Calculated properties

Cu2InBS4 (space group #82) by r2SCAN, without spin-orbit coupling, at 300 K => electron density-of-states effective mass 0.24 mₑ, valence-band DOS effective mass 8.04 mₑ
SrGa4O7 (space group #15) by a calculation of effective masses (r2SCAN on HSE06's structure, without spin-orbit coupling) => electron density-of-states effective mass 0.37 mₑ, valence-band DOS effective mass 6.82 mₑ, mean hole effective mass mh* 2.80 mₑ, smallest splitting between the lowest and next conduction bands near the conduction band minimum 2.65 eV, m*e along the lightest axis 0.36 mₑ, heaviest principal electron mass 0.39 mₑ
Ba2Bi2O5 (space group #14) by r2SCAN+rVV10 => electron density-of-states effective mass 0.59 mₑ, valence-band DOS effective mass 1.63 mₑ, smallest splitting between the lowest and next conduction bands near the conduction band minimum 1.03 eV, m*e along the lightest axis 0.42 mₑ, heaviest principal electron mass 0.73 mₑ, abs(Ec↑ − Ec↓) 0.00 eV
sphalerite zinc monoselenide by r2SCAN+rVV10 => electron density-of-states effective mass 0.13 mₑ, valence-band DOS effective mass 1.94 mₑ, smallest splitting between the lowest and next conduction bands near the conduction band minimum 4.27 eV, m*e along the lightest axis 0.13 mₑ, heaviest principal electron mass 0.13 mₑ, abs(Ec↑ − Ec↓) 0.00 eV [measured: electron mass 0.13 m_e]
Sm3SbO3 (space group #12) by r2SCAN+rVV10 => electron density-of-states effective mass 3.57 mₑ, valence-band DOS effective mass 1.51 mₑ, smallest splitting between the lowest and next conduction bands near the conduction band minimum 0.18 eV, m*e along the lightest axis 1.35 mₑ, heaviest principal electron mass 4.95 mₑ, abs(Ec↑ − Ec↓) 0.00 eV
BaAgTeF (space group #129) by r2SCAN+rVV10, without spin-orbit coupling, at 300 K => electron density-of-states effective mass 0.31 mₑ, valence-band DOS effective mass 2.45 mₑ
delafossite CuTaN2 (space group R-3m) by r2SCAN+rVV10 => electron density-of-states effective mass 1.45 mₑ, valence-band DOS effective mass 0.63 mₑ, smallest splitting between the lowest and next conduction bands near the conduction band minimum 2.48 eV, m*e along the lightest axis 0.37 mₑ, heaviest principal electron mass 0.47 mₑ, abs(Ec↑ − Ec↓) 0.00 eV
calcium metagermanate wollastonite (space group #2) by r2SCAN => electron density-of-states effective mass 0.46 mₑ, valence-band DOS effective mass 9.46 mₑ, smallest splitting between the lowest and next conduction bands near the conduction band minimum 1.48 eV, m*e along the lightest axis 0.46 mₑ, heaviest principal electron mass 0.48 mₑ, abs(Ec↑ − Ec↓) 0.00 eV
InGaO3 II by r2SCAN+rVV10 => electron density-of-states effective mass 0.22 mₑ, valence-band DOS effective mass 7.78 mₑ, smallest splitting between the lowest and next conduction bands near the conduction band minimum 1.93 eV, m*e along the lightest axis 0.22 mₑ, heaviest principal electron mass 0.23 mₑ, abs(Ec↑ − Ec↓) 0.00 eV
Na2ZnRhO4 (space group #13) by a calculation of effective masses (r2SCAN on HSE06's structure, without spin-orbit coupling) => electron density-of-states effective mass 15.97 mₑ, valence-band DOS effective mass 9.54 mₑ, mean hole effective mass mh* 6.35 mₑ, smallest splitting between the lowest and next conduction bands near the conduction band minimum 0.00 eV, m*e along the lightest axis 3.45 mₑ, abs(Ec↑ − Ec↓) 0.00 eV
ZnTiNb2O8 (space group #3) by r2SCAN+rVV10 => electron density-of-states effective mass 12.19 mₑ, valence-band DOS effective mass 4.84 mₑ, smallest splitting between the lowest and next conduction bands near the conduction band minimum 0.01 eV, m*e along the lightest axis 1.48 mₑ, heaviest principal electron mass 24.53 mₑ, energy separation to the next conduction band at the CBM 0.38 eV
Lu3AlO6 (space group #148) by r2SCAN+rVV10 => electron density-of-states effective mass 0.40 mₑ, valence-band DOS effective mass 6.96 mₑ, smallest splitting between the lowest and next conduction bands near the conduction band minimum 0.52 eV, m*e along the lightest axis 0.41 mₑ, heaviest principal electron mass 0.41 mₑ, abs(Ec↑ − Ec↓) 0.00 eV
Mg3WN4 (space group #31) by r2SCAN => electron density-of-states effective mass 9.09 mₑ, valence-band DOS effective mass 4.34 mₑ, smallest splitting between the lowest and next conduction bands near the conduction band minimum 0.00 eV, m*e along the lightest axis 2.73 mₑ, heaviest principal electron mass 6.42 mₑ, abs(Ec↑ − Ec↓) 0.00 eV
zircon scandium orthovanadate by r2SCAN+rVV10 => electron density-of-states effective mass 1.13 mₑ, valence-band DOS effective mass 4.11 mₑ, smallest splitting between the lowest and next conduction bands near the conduction band minimum 0.76 eV, m*e along the lightest axis 0.91 mₑ, heaviest principal electron mass 1.31 mₑ, abs(Ec↑ − Ec↓) 0.00 eV
Pb4GeTe5 (space group #166) by r2SCAN => electron density-of-states effective mass 0.31 mₑ, valence-band DOS effective mass 0.36 mₑ, r²SCAN mean hole effective mass mh* 0.19 mₑ, smallest splitting between the lowest and next conduction bands near the conduction band minimum 0.24 eV, m*e along the lightest axis 0.20 mₑ, heaviest principal electron mass 0.35 mₑ
KY2AgS4 (space group #63) by r2SCAN+rVV10, without spin-orbit coupling, at 300 K => electron density-of-states effective mass 1.80 mₑ, valence-band DOS effective mass 1.23 mₑ
β-K2SO4-type dibarium silicate by r2SCAN+rVV10 => electron density-of-states effective mass 0.71 mₑ, valence-band DOS effective mass 11.27 mₑ, smallest splitting between the lowest and next conduction bands near the conduction band minimum 0.19 eV, m*e along the lightest axis 0.59 mₑ, heaviest principal electron mass 0.98 mₑ, abs(Ec↑ − Ec↓) 0.00 eV
tetragonal zircon BiVO4 (space group I41/amd) by r2SCAN+rVV10 => electron density-of-states effective mass 6.11 mₑ, valence-band DOS effective mass 1.59 mₑ, smallest splitting between the lowest and next conduction bands near the conduction band minimum 0.36 eV, m*e along the lightest axis 0.55 mₑ, heaviest principal electron mass 5.70 mₑ, abs(Ec↑ − Ec↓) 0.00 eV
magnesium polonide (MgPo) (space group #216) by r2SCAN+rVV10 => electron density-of-states effective mass 0.12 mₑ, valence-band DOS effective mass 3.01 mₑ, smallest splitting between the lowest and next conduction bands near the conduction band minimum 3.77 eV, m*e along the lightest axis 0.12 mₑ, heaviest principal electron mass 0.12 mₑ, abs(Ec↑ − Ec↓) 0.00 eV
Al2SbP (space group #122) by r2SCAN+rVV10 => electron density-of-states effective mass 0.58 mₑ, valence-band DOS effective mass 0.80 mₑ, smallest splitting between the lowest and next conduction bands near the conduction band minimum 0.00 eV, m*e along the lightest axis 0.30 mₑ, heaviest principal electron mass 0.60 mₑ, abs(Ec↑ − Ec↓) 0.00 eV
Cd2Ge2AsP3 (space group C2) by r2SCAN, without spin-orbit coupling, at 300 K => electron density-of-states effective mass 0.08 mₑ, valence-band DOS effective mass 0.33 mₑ
SrCaSn (space group #62) by r2SCAN => electron density-of-states effective mass 0.38 mₑ, valence-band DOS effective mass 1.00 mₑ, r²SCAN mean hole effective mass mh* 0.54 mₑ, smallest splitting between the lowest and next conduction bands near the conduction band minimum 0.69 eV, m*e along the lightest axis 0.11 mₑ, heaviest principal electron mass 0.80 mₑ
Rb3ScV2O8 (space group #164) by r2SCAN+rVV10 => electron density-of-states effective mass 2.47 mₑ, valence-band DOS effective mass 10.69 mₑ, smallest splitting between the lowest and next conduction bands near the conduction band minimum 0.00 eV, m*e along the lightest axis 1.19 mₑ, heaviest principal electron mass 3.46 mₑ, abs(Ec↑ − Ec↓) 0.00 eV
BiInO3 (space group Pna21) by r2SCAN+rVV10 => electron density-of-states effective mass 2.15 mₑ, valence-band DOS effective mass 6.82 mₑ, smallest splitting between the lowest and next conduction bands near the conduction band minimum 0.00 eV, m*e along the lightest axis 0.79 mₑ, heaviest principal electron mass 2.15 mₑ, abs(Ec↑ − Ec↓) 0.00 eV
silver bismuth tungstate (AgBiW2O8) (space group #12) by r2SCAN+rVV10 => electron density-of-states effective mass 2.46 mₑ, valence-band DOS effective mass 6.51 mₑ, smallest splitting between the lowest and next conduction bands near the conduction band minimum 0.00 eV, m*e along the lightest axis 1.27 mₑ, heaviest principal electron mass 3.02 mₑ, abs(Ec↑ − Ec↓) 0.00 eV
C3A (Ca3Al2O6) (space group #166) by r2SCAN+rVV10 => electron density-of-states effective mass 0.45 mₑ, valence-band DOS effective mass 3.50 mₑ, smallest splitting between the lowest and next conduction bands near the conduction band minimum 1.12 eV, m*e along the lightest axis 0.44 mₑ, heaviest principal electron mass 0.49 mₑ, abs(Ec↑ − Ec↓) 0.00 eV
Mg5CdO6 (space group #12) by r2SCAN => electron density-of-states effective mass 0.34 mₑ, valence-band DOS effective mass 1.73 mₑ, smallest splitting between the lowest and next conduction bands near the conduction band minimum 3.53 eV, m*e along the lightest axis 0.35 mₑ, heaviest principal electron mass 0.35 mₑ, abs(Ec↑ − Ec↓) 0.00 eV
TlScF6 (space group R-3) by r2SCAN+rVV10 => electron density-of-states effective mass 0.87 mₑ, valence-band DOS effective mass 16.04 mₑ, smallest splitting between the lowest and next conduction bands near the conduction band minimum 3.03 eV, m*e along the lightest axis 0.85 mₑ, heaviest principal electron mass 0.94 mₑ, abs(Ec↑ − Ec↓) 0.00 eV
SrV2O5 (space group #59) by r2SCAN+rVV10 => electron density-of-states effective mass 6.30 mₑ, valence-band DOS effective mass 15.22 mₑ, smallest splitting between the lowest and next conduction bands near the conduction band minimum 0.00 eV, m*e along the lightest axis 1.20 mₑ, abs(Ec↑ − Ec↓) 0.00 eV, energy separation to the next conduction band at the CBM 0.23 eV
Ga3BN4 (space group Cm) by r2SCAN+rVV10 => electron density-of-states effective mass 0.28 mₑ, valence-band DOS effective mass 1.13 mₑ, smallest splitting between the lowest and next conduction bands near the conduction band minimum 1.42 eV, m*e along the lightest axis 0.27 mₑ, heaviest principal electron mass 0.31 mₑ, abs(Ec↑ − Ec↓) 0.00 eV
Al2SnSe (space group #122) by r2SCAN => electron density-of-states effective mass 0.57 mₑ, valence-band DOS effective mass 5.24 mₑ, smallest splitting between the lowest and next conduction bands near the conduction band minimum 0.00 eV, m*e along the lightest axis 0.31 mₑ, heaviest principal electron mass 0.41 mₑ, abs(Ec↑ − Ec↓) 0.00 eV
Sr2DyRuO6 (space group #12) by r2SCAN+rVV10 => electron density-of-states effective mass 1.93 mₑ, valence-band DOS effective mass 6.54 mₑ, smallest splitting between the lowest and next conduction bands near the conduction band minimum 0.42 eV, m*e along the lightest axis 0.62 mₑ, heaviest principal electron mass 1.20 mₑ, abs(Ec↑ − Ec↓) 0.00 eV